1. triclinic As1 Mg2 P7 (P1), (001) biaxial strain, ε = +1%: PBEsol (remark: without LO-TO splitting) ω_max(Γ) 467 cm^-1
2. triclinic Cl1 H1 Hg1 (P1): LDA (remark: doubtful: it includes the strain energy of another functional's geometry) formation energy -0.4 eV/atom
3. rhombohedral F6 Sb1 Tl1 (R3̄): r²SCAN electron band mass 0.96 m_0
4. rhombohedral Gd1 K1 Te2 (R3̄m), +1.6% [0001] uniaxial strain: r²SCAN (remark: without LO-TO splitting) ω_max(Γ) 148 cm^-1
5. tetragonal Ba1 Ca1 In2 O2 Sr4 (I4/mmm), applied [001]–[100] shear of +2.25%: r2SCAN+D3(BJ) density of electronic states g(E) within roughly 0.2 eV on either side of the Fermi level 0.734 states/eV per atom, strain energy per atom 1.574 meV/atom, shear stress τ 0.808 GPa
6. tetragonal Fe1 Sb2 (I4/mcm): HSE06 (remark: doubtful) volume 21 A^3/atom [experiment: Fe1 Sb2 (Pnnm): volume 20.32 Å³/atom (diffraction)]
7. hexagonal C2 Si1 Ti2 V1 (P6̄m2): PBEsol volume 11 A^3/atom
8. tetragonal Mg1 Te1 (P4₂/mnm), pressurized to 1.5 GPa: PBEsol average electronic part of the relative permittivity 5.407, long-wavelength index of refraction (isotropic average) 2.325, birefringence Δn (ne − no) 0.002
9. tetragonal Ga1 In1 S4 Zn1 (I4̄): r2SCAN+D3(BJ) volume 22 A^3/atom
10. trigonal Se1 Sr3 Te2 (P3̄m1): r²SCAN computed minimum direct band gap 2.843 eV
11. GeSi6C (P-42m), on the lattice of SnSi6C: MS2 density of electronic states g(E) within roughly 0.2 eV on either side of the Fermi level 0.026 states/eV per atom
12. MgCd2ZnO4 (R3m), +5.4% shear strain between [0001] and [11-20]: HSE06 computed energy band gap 1.5 eV
13. cubic Hf3 O8 Sn1 (P4̄3m): r2SCANh computed minimum direct band gap 5.663 eV
14. monoclinic Mo5 Nb1 Ta2 (C2/m): optB86b-vdW density of electronic states g(E) within roughly 0.2 eV on either side of the Fermi level 0.509 states/eV per atom
15. rhombohedral Ga1 S1 Se1 Tl1 (R3m): HSE06+D3(BJ) computed minimum direct band gap 0.769 eV, directional harmonic mean hole mass ⟨1/mh*⟩⁻¹ 0.222 m_0
16. wurtzite SiC, -0.8% [11̄00] uniaxial strain: PET-OMat-S (machine-learned potential) volume 10 A^3/atom [experiment: unstrained SiC (P63mc): volume 10.34 Å³/atom (diffraction)]
17. monoclinic Hf3 Pt2 Ru2 Sb4 Ti1 (C2): SevenNet-l3i5 (machine-learned potential) polycrystalline shear wave velocity 1.958 km s⁻¹, Debye temperature from elastic constants 238.1 K
18. trigonal Al2 As1 Ga2 N3 (P3m1), pressurized to 10 GPa: r²SCAN (remark: without LO-TO splitting) ω_max(Γ) 741 cm^-1
19. Ni2In3 (P-3m1), +2% biaxial strain in the (11-20) plane: r²SCAN lowest zone-centre optic mode frequency (negative when imaginary) 103.0 cm^-1
20. rhombohedral Ni1 O1 (R3̄m), -2% [11̄00] uniaxial strain: HSE06 (remark: doubtful: the k-points may have missed a band edge, or a crossing of bands) computed energy band gap 4.6 eV [experiment: unstrained Ni1 O1 (R-3m): band gap 4.0 eV (powder, O K-edge x-ray emission and absorption)]
21. Mg3ZnSe2Te2 (Amm2): MN15-L electron band mass 0.22 m_0
22. monoclinic Ga2 Hg1 Se2 Te2 (C2): HSE06 lowest zone-centre optic mode frequency (negative when imaginary) 40.56 cm^-1
23. tetragonal Na2 Se4 Si1 Zn1 (I4̄): PET-OMAD-S (machine-learned potential) c11 61.45 GPa, c12 24.87 GPa, c13 26.72 GPa, c33 23.71 GPa, c44 16.52 GPa
24. Sr2SnO4 (P21/m), at 4 GPa: r²SCAN lowest zone-centre optic mode frequency (negative when imaginary) -110.8 cm^-1, average electronic part of the relative permittivity 3.312, long-wavelength index of refraction (isotropic average) 1.820